Calculated properties

Experimentally, Cs2HfCl6 (Fm-3m) has an optical gap of 5.6 eV (powder, photoluminescence excitation maximum of the intrinsic 375 nm emission).
Q: What does r2SCAN+rVV10 give for Cs₂HfCl₆ (space group Fm3̄m, no. 225)?
A: The calculated smallest valence-to-conduction band separation at the same k-point is 4.61 eV.

Q: What does r2SCAN+rVV10 give for Li₂SnSe₃ (space group Imm2, no. 44)?
A: The net spin moment is 0.00 Bohr magnetons per atom.